Task: estimate the PET-OMAD-S (machine-learned potential) result for rhombohedral ordered Mg0.5Zn0.5O (R-3m, no. 166) (under uniaxial strain of -1% in the [1-100] direction).
Answer: cell volume per atom 9.5 Å³ per atom

Task: estimate the r²SCAN result for LiLaV2O7 (I-4m2) (+3% uniaxial strain along [110], other dimensions held).
Answer: mean NN distance 1.915 Å, shortest center-to-vertex distance in the La coordination polyhedron 2.595 Å and first-shell La bond distance (max.) 2.672 Å

Q: What does SevenNet-0 (machine-learned potential) give for tetragonal Sr2RuSnO6 (P4/mmm, no. 123)?
A: The incompressibility is 143 GPa.

Task: estimate the HSE06@PBE result for a free-standing 2D crystal of indium(I) chloride (with the lattice vectors of InBr).
Answer: conduction band minimum below the vacuum level 2.41 eV

Task: estimate the r²SCAN result for monoclinic GeSi5 (Pm, no. 6).
Answer: computed lowest direct bandgap 0.856 eV

Task: estimate the GGA-PBE result for Ge5Si7 (P3m1).
Answer: formation energy 0.02 eV/atom

Task: estimate the MACE-MPA-0 (machine-learned potential) result for rhombohedral La4Y2O9 (R3, no. 146) (+1% equibiaxial strain in (0001)).
Answer: lowest optical phonon frequency at Γ (imaginary shown as negative) 72.47 cm-1

Q: What does GGA-PBEsol give for cubic cadmium thiogallate (Fd-3m, no. 227) (under uniaxial strain of +1.2% in the [001] direction)?
A: The cell volume per atom is 20.0 Å³ per atom.
As measured, unstrained CdGa2S4 (I-4) has a volume of 22.37 Å³/atom (diffraction).